Computed values

wurtzite aluminum antimonide, biaxially strained by +0.75% in the (0001) plane by MACE-MPA-0+D3(BJ) (machine-learned potential) => volume 29.2 Å³/atom [observed: unstrained AlSb (F-43m): volume 28.86 Å³/atom (diffraction)]
PdTe2 (space group P-3m1), +1.6% biaxial strain in the (0001) plane by PBE => volume 26.0 Å³/atom [observed: unstrained PdTe2 (P-3m1): volume 23.90 Å³/atom (113 K, diffraction)]
PbZnO2 (space group R-3m) by LDA => volume 14.9 Å³/atom
Sn2Ge5Si (space group P3m1) by PBEsol => volume 25.3 Å³/atom
K2NaCl3 (space group I4/mmm), biaxially strained by -3% in the (001) plane by PBE => volume 27.9 Å³/atom
27R-silicon carbide (space group R3m) by r2SCAN => volume 10.3 Å³/atom [observed: volume 10.34 Å³/atom (27-layer polytype, diffraction)]
AlGa2N3 (space group Imm2) by rev-vdW-DF2 => volume 11.2 Å³/atom
ScCu2InO4 (space group C2/m), biaxially strained by -2% in the (001) plane by LDA => volume 12.6 Å³/atom
BaPI (space group Cc), biaxially strained by +2.4% in the (100) plane by SevenNet-l3i5 (machine-learned potential) => volume 38.0 Å³/atom
InSbSeTe2 (space group C2/m) by LDA => volume 28.6 Å³/atom
dicesium trisulfide (space group Cmc2_1) by PET-OMat-S (machine-learned potential) => volume 37.0 Å³/atom [observed: volume 34.21 Å³/atom (diffraction)]
AgAu2 (space group Cmcm), biaxially strained by -1% in the (001) plane by PBE => volume 17.8 Å³/atom
LaBi2AlO6 (space group R3), external pressure of 7.5 GPa by PBEsol => volume 13.2 Å³/atom
FeMnPdNi (space group Pmmm) by PET-OMat-S (machine-learned potential) => volume 13.0 Å³/atom
MoSSe (space group P-6m2), uniaxial strain ε = +3% along [11-20] by GFN1-xTB (tight binding) (remark: doubtful: it relaxed to a cell whose proportions differ from the given one's by over 8%) => volume 19.3 Å³/atom
zinc blende cadmium telluride by PBE => volume 36.3 Å³/atom [observed: volume 34.01 Å³/atom (diffraction)]
NbWO4 (space group Cmmm), uniaxial strain ε = -0.8% along [100] by PBEsol => volume 11.2 Å³/atom
SnAl2SiO6 (space group P-6m2), external pressure of 3 GPa by revPBE => volume 11.6 Å³/atom
bismuth(III) telluride (space group R-3m), biaxially strained by -1% in the (0001) plane by PBE+D3(BJ) => volume 33.1 Å³/atom [observed: unstrained Bi2Te3 (R-3m): volume 33.87 Å³/atom (diffraction)]
rutile manganese difluoride (space group P4_2/mnm) by r2SCAN => volume 13.0 Å³/atom [observed: volume 13.11 Å³/atom (diffraction)]
TeCr3O8 (space group Pm) by PET-OMat-S (machine-learned potential) => volume 11.8 Å³/atom
In5Sb4Bi (space group Imm2), biaxially strained by -0.75% in the (001) plane by PET-OMat-S (machine-learned potential) => volume 37.0 Å³/atom
InAl3PAs3 (space group Pm), uniaxial strain ε = -0.8% along [001] by PET-OMat-S (machine-learned potential) => volume 24.1 Å³/atom
Mn2Ir3Cu3 (space group P-4m2), external pressure of 15 GPa by PBEsol => volume 12.0 Å³/atom